DFT results

When nickel orthotellurate (Ni3TeO6) (R3) is calculated with r²SCAN+U and HSE06, the static relative permittivity is 9.4. In the lab, it shows a static permittivity of 11 (radio-frequency dielectric measurement).